Rb2NaGaAs2 in Ibam was studied in DD-r2SCANH with spin-orbit coupling, where its calculated energy gap equals 1.89 eV.
Within HSE06 hybrid DFT, Li2AgO2 in C2/m is found to have a calculated energy gap of 1.69 eV.
Rb3LiPd2O4 in P2/m was studied in r2SCAN meta-GGA, where its calculated energy gap equals 1.37 eV.
Within r2SCAN meta-GGA, Li5DyS4 in R3m (remark: 4f levels left out) is found to have a calculated energy gap of 1.99 eV.
Ra2CoMoO6 in Fm-3m was studied in r2SCAN+U, where its calculated energy gap equals 2.37 eV.
Within HSE06 hybrid DFT, K3Cu2O4 in Cmcm is found to have a calculated energy gap of 2.21 eV.
ordered Ge0.75Si0.25O2 in Cmmm was studied in HSE06 hybrid DFT, where its calculated energy gap equals 4.44 eV.
tetragonal YTaO4 in I41/a was studied in HSE06 hybrid DFT, where its calculated energy gap equals 6.12 eV. Experimentally, YTaO4 (P2/c) has a band gap of 5.1 eV (powder, absorption edge and luminescence excitation).
Within HSE06 hybrid DFT, Cu2InVS4 in P2 is found to have a calculated energy gap of 2.01 eV.
Within r2SCAN meta-GGA, Mn4TlP3 in P4/mmm is found to have a calculated energy gap of 0.33 eV.
quaternary Heusler CrFeCoGa was studied in r2SCAN meta-GGA, where its calculated energy gap equals 0.00 eV.
Within r2SCAN+rVV10, PdSeCl in P-1 is found to have a calculated energy gap of 0.95 eV.
Within r2SCAN+D4, (PCl3)(BrCl) in Cm is found to have a calculated energy gap of 2.54 eV.
Within rev-vdW-DF2, Si2O3Br2 in P321 is found to have a calculated energy gap of 4.63 eV.
Within HSE06 hybrid DFT, ordered Hg0.25Cd0.75O in C2 is found to have a calculated energy gap of 1.17 eV.
K2Ba2W3O12 in P1 was studied in r2SCAN meta-GGA, where its calculated energy gap equals 4.83 eV.